CsRe3S4Br2 (P21/c): calculated and measured properties

Volume
- calculated, r2SCAN+rVV10: 26.18 Å³/atom
- lab: 26.49 Å³/atom (diffraction)